Computed values

Q: What does DFT (LDA) give for RbKC$_{2}$O$_{2}$ (Cmcm, no. 63) (uniaxial strain ∥ [010]: +3%, transverse dimensions constant)?
A: The calculated band gap is 1.79 eV.

Task: estimate the RS-DDH result for C18H12N4 (P-1).
Answer: calculated minimum direct band gap 2.996 eV

Experimentally, C6H2Br2N2O (P212121) at ambient pressure has a volume of 13.87 Å³/atom (200 K, diffraction).
Task: estimate the r2SCAN+D3(BJ)-ATM result for C6H2Br2N2O (P212121) (at 1 GPa).
Answer: volume 13.2 Å3/atom

Q: What does hybrid DFT (HSE06) give for In$_{3}$Al$_{4}$As$_{6}$Sb (Imm2, no. 44)?
A: The calculated band gap is 1.11 eV.

Task: estimate the hybrid DFT (HSE06) result for Na$_{2}$FeGeS$_{4}$ (C2, no. 5) (up-up-down spin configuration).
Answer: largest local spin magnetic moment μ$_{spin}$ 3.453 Bohr magnetons and total energy with respect to the ferromagnetically initialised state -0.914 meV per Fe atom

Task: estimate the hybrid DFT (HSE06) result for Yb$_{2}$AgAuIn$_{4}$ (Amm2, no. 38) (uniaxially strained by +3% along [010]).
Answer: calculated band gap 0.00 eV

Task: estimate the rSCAN result for Pb3Au2Zn2P4 (P-3m1).
Answer: calculated band gap 0.00 eV

Q: What does DFT-PBEsol give for K3Ba6SbAs2O3 (C2/m)?
A: The calculated band gap is 0.34 eV.

Task: estimate the rev-vdW-DF2 result for NaGaSSe (P3m1, no. 156) (remark: doubtful).
Answer: c 8.613 Å

Task: estimate the PBE0 result for Mg2Al2Se5 (P-3m1).
Answer: calculated band gap 2.88 eV

Measurements on unstrained ZnO (wurtzite, P63mc) find an electron mass of 0.27 m_e.
Task: estimate the DFT (r2SCAN) result for ZnO (zinc oxide) (P3m1, no. 156) ((0001)-plane biaxial strain: +3.6%).
Answer: CBM effective mass 0.18 m0

Q: What does DFT-PBEsol give for Sc$_{2}$MnCuC (P4/mmm, no. 123) (remark: not the ground state)?
A: The minimum optical phonon frequency ω$_{min}$ at the Γ point (imaginary modes negative) is 74.42 cm⁻¹.

Q: What does DFT (r2SCAN) give for Ni$_{3}$Pd$_{3}$Sn$_{2}$ (P2$_{1}$/m, no. 11)?
A: The density of states within about 0.4 eV of the Fermi energy is 0.657 states/eV per atom.

Task: estimate the hybrid DFT (HSE06) result for Fe5Ga4Si (P4/mmm) (on the lattice of Fe5Al4Si).
Answer: calculated band gap 0.00 eV

Q: What does MACE-MPA-0 (machine-learned potential) give for CsCl-type TiRu (remark: without LO-TO splitting)?
A: The highest Γ-point phonon frequency is 209 cm⁻¹.

Task: estimate the DFT (r2SCAN) result for PbZrSe$_{3}$ (Amm2, no. 38).
Answer: E$_{form}$ -1.02 eV atom⁻¹

Q: What does LAK give for AgCu (P4/mmm, no. 123) (uniaxial strain ∥ [100]: +2%, transverse dimensions constant) (remark: doubtful)?
A: The average Fermi velocity is 12.56 10⁵ m/s.

Experiment gives Cu (Fm-3m) a density of 8940 kg/m³ (annealed) and a = 3.615 Å (fcc, precise measurement).
Task: estimate the DFT-PBEsol result for Cu (copper).
Answer: density 9.290 g/cm3, average nearest-neighbor distance 2.523 Å, cell parameter a 3.568 Å and mean bond length between the Cu site and its 12 nearest neighbours 2.523 Å

Q: What does DFT (r2SCAN) give for Pd$_{5}$P (C2/m, no. 12)?
A: The minimum optical phonon frequency ω$_{min}$ at the Γ point (imaginary modes negative) is 59.63 cm⁻¹.

Q: What does DFT (LDA) give for AlGaS$_{3}$ (Pmm2, no. 25) (remark: doubtful: it includes the strain energy of another functional's geometry)?
A: The E$_{form}$ is -0.94 eV atom⁻¹.

Task: estimate the DFT-PBEsol result for IrNi3Co6Al2 (P3m1).
Answer: magnetic moment 0.83 Bohr magnetons per atom

Task: estimate the AM05 result for Co2Pt3 (C2/m).
Answer: magnetic moment 0.95 Bohr magnetons per atom

Q: What does PET-MAD-S 1.6+D3(BJ) (machine-learned potential) give for ordered ZnS$_{0.5}$Te$_{0.5}$ (I$\bar{4}$2d, no. 122)?
A: The bulk elastic modulus is 61 GPa.

Q: What does sX-LDA give for O (oxygen) (P4$_{2}$/mnm, no. 136) (remark: doubtful: the result may have an error that comes from the set-up or the analysis)?
A: The median photon energy hν for optical transitions is 19.52 eV.

Q: What does hybrid DFT (HSE06) give for Co3NiSe4S4 (C2/m) (remark: doubtful: it includes the strain energy of another functional's geometry)?
A: The E$_{form}$ is -0.28 eV atom⁻¹.

Task: estimate the SevenNet-l3i5 (machine-learned potential) result for Na2CdBr4 (Cmmm).
Answer: volume 30.9 Å3/atom

Task: estimate the DFT (r2SCAN) result for Pt$_{2}$Ni$_{3}$AgAl$_{6}$ (Amm2, no. 38).
Answer: E$_{form}$ -0.67 eV atom⁻¹

Task: estimate the TASK result for RuNi$_{7}$Ge$_{4}$ (P$\bar{3}$m1, no. 164).
Answer: density of states within about 0.4 eV of the Fermi energy 0.540 states/eV per atom

Task: estimate the vdW-DF3-opt1 result for InGaNSb (P3m1, no. 156) (with the lattice vectors of InAlNSb) (remark: doubtful: the k-mesh, or the interpolation on it, may be too coarse).
Answer: density of states within about 0.2 eV of the Fermi energy 0.274 states/eV per atom

Q: What does DFT (r2SCAN) give for HfIr5Al4 (P4/mmm) (+1.5% uniaxial strain along [001])?
A: The cell parameter a is 2.961 Å, the c is 16.24 Å, the density is 14.54 g/cm3, the average nearest-neighbor distance is 2.615 Å, the d$_{min}$(Hf–first shell) is 2.855 Å and the maximum first-shell bond length around hafnium is 2.961 Å.

When unstrained KTaO3 (perovskite, Pm-3m) is measured, the electron mass is 0.8 m_e (density-of-states, Seebeck coefficient).
Q: What does DFT (r2SCAN) give for cubic potassium tantalate ((110)-plane biaxial strain: -2%)?
A: The CBM effective mass is 0.41 m0.

Q: What does DFT (LDA) give for SrLa$_{3}$Mg$_{4}$ (Cmmm, no. 65)?
A: The calculated band gap is 0.00 eV.